Computed values

HSE03+SOC gives tetragonal Al$_2$In$_6$Ba [P4/mmm] an atomic volume of 26.9 Å3/atom.
r2SCAN+D3(BJ) gives rhombohedral TaHfVS$_6$ [R-3] (ordered R-3 structure with 100% unlike-atom pairs) an atomic volume of 20.1 Å3/atom.
LDA predicts that tetragonal ScAsS$_4$ [I-4] has an atomic volume of 21.5 Å3/atom.
AM05 gives tetragonal hafnium(IV) silicate [I4$_1$/amd] (uniaxial strain ∥ [001]: +1%) an atomic volume of 10.8 Å3/atom. Experimentally, unstrained HfSiO4 (I41/amd) has a volume of 10.73 Å³/atom (diffraction).
PBEsol gives B1 yttrium(III) nitride an atomic volume of 14.3 Å3/atom. Experimentally, it has a volume of 14.65 Å³/atom (diffraction).
r2SCAN+rVV10 predicts that orthorhombic H$_4$NiO$_2$I$_2$ [Pmna] (pressure: 2.5 GPa) has an atomic volume of 14.2 Å3/atom.
PET-OMat-S (machine-learned potential) predicts that trigonal Sn$_2$CuPd$_2$Au [P3m1] has an atomic volume of 17.6 Å3/atom.
PET-OMat-S (machine-learned potential) gives tetragonal TiPtGeSi [P4mm] an atomic volume of 15.6 Å3/atom.
PBEsol predicts that orthorhombic NiHfGe$_2$ [Pmn2$_1$] (-1.5% (100) biaxial strain) has an atomic volume of 15.3 Å3/atom.
MACE-MPA-0 (machine-learned potential) predicts that Nb5Mo [P-3m1] has an atomic volume of 17.7 Å3/atom.
r2SCAN predicts that tetragonal Al$_3$Co$_3$Nb$_2$ [P4mm] (uniaxial strain ∥ [110]: +2.25%) has an atomic volume of 13.8 Å3/atom.
r2SCAN predicts that tetragonal ZnPt$_5$P [P4/mmm] (pressure: 10 GPa) has an atomic volume of 14.5 Å3/atom.
PBEsol predicts that rhombohedral AlBiO$_3$ (uniaxial strain ∥ [11-20]: -2.4%) has an atomic volume of 10.9 Å3/atom.
Stillinger-Weber (force field) predicts that rhombohedral Cd$_7$Se$_6$Te [R3m] has an atomic volume of 28.5 Å3/atom.
PBEsol gives tetragonal SnZrSi$_2$O$_8$ [I-4] an atomic volume of 9.8 Å3/atom.
SevenNet-0 (machine-learned potential) predicts that tetragonal Al$_2$GaCo$_3$ [I4/mmm] (ordered I4/mmm structure with 56% unlike-atom pairs) has an atomic volume of 11.7 Å3/atom.